Calculated properties

compound & symmetry & case & method & remark & calculated band-gap energy [eV] & measured \\
\hline
Pd3PtAl3Si & R3 & - & r²SCAN & - & 0.0 & - \\
HgIn2S4 & I-4 & - & HSE & - & 2.1 & HgIn2S4 (spinel, Fd-3m): band gap 2.0 eV \\
NaTiO$_5$P & P2$_1$/c & - & HSE & - & 4.9 & - \\
TlHCO$_2$ & C2/c & - & HSE & - & 4.0 & - \\
MgCs$_4$Br$_6$ & R-3c & - & DD-r²SCANH with spin-orbit coupling & - & 6.8 & - \\
Na$_2$Sm$_3$O$_{10}$B$_3$ & P1 & - & r²SCAN & 4f levels left out & 4.0 & - \\
W$_2$O$_3$Cl$_4$ & C2/m & - & HSE & - & 0.0 & - \\
WO$_3$ & P6mm & - & r²SCAN+U & - & 2.9 & WO3 (P21/c): band gap 2.8 eV (n-type) \\
MoNbLiO$_6$ & R3 & - & DD-r²SCANH with spin-orbit coupling & - & 4.6 & - \\
SrPb(CO3)2 & R3m & - & HSE & - & 5.0 & - \\
Cu$_2$MgTh$_2$P$_4$ & R-3m & - & r²SCAN & - & 0.4 & - \\
SnKCsClF$_3$ & P2$_1$/m & - & HSE & - & 4.7 & - \\
ZnSrO$_2$ & Cmcm & - & r²SCAN & - & 1.6 & ZnSrO2 (Pnma): band gap 3.95 eV (nanostructure, optical absorption edge) \\
TiS$_2$ & R3m & no spin & r²SCAN & - & 0.4 & TiS2 (CdI2 type, P-3m1): band gap 0.3 eV (single crystal) \\
2H-LiNbSe2 & P63/mmc & - & r²SCAN & - & 0.8 & - \\
Be$_2$SiS$_4$ & I-42m & - & GW (G0W0 from r²SCAN) & - & 4.5 & - \\
LaOF & P-43m & - & HSE & - & 6.4 & - \\
LiNO3 & R-3c & - & HSE & - & 5.2 & - \\
SrO & P63/mmc & - & HSE & - & 5.0 & SrO (NaCl type, Fm-3m): band gap 6.0 eV (approximate) \\
Cs$_2$S & P-3m1 & - & HSE & - & 2.8 & - \\
layered alpha-AlLiO$_2$ & - & - & HSE & - & 8.5 & - \\
LiNaCO$_3$ & P6$_3$/m & - & HSE06+D3 & - & 6.8 & - \\
PbLi$_2$Ge & Fm-3m & - & HSE & - & 0.0 & - \\
Sc$_3$CoAg$_4$O$_8$ & R-3m & - & HSE & - & 3.2 & - \\
LaH & Fm-3m & - & r²SCAN+rVV10 & - & 0.0 & - \\
PbK$_2$Cl$_6$ & P-31m & - & r²SCAN+rVV10 & - & 1.9 & - \\
IrThSi & P4/nmm & - & r²SCAN & - & 0.0 & IrThSi (tetragonal, I41md): band gap 0 eV (a metal, no gap) \\
α-PbO2-type CaCl$_2$ & - & - & DD-r²SCANH & - & 9.1 & CaCl2 (Pnnm): band gap 10.5 eV (single crystal, XPS and quantum yield) \\
ZnMnSr$_2$Sb$_2$F$_2$ & P-4m2 & - & r²SCAN & - & 1.1 & - \\
Zn$_2$Te$_3$O$_8$ & C2/c & - & DD-r²SCANH with spin-orbit coupling & - & 5.6 & band gap 3.75 eV (single crystal, optical absorption) \\
Cs2LiGaF6 & R3m & - & HSE & - & 8.3 & - \\
AgNO$_3$·H$_2$O & P1 & - & HSE & - & 3.4 & - \\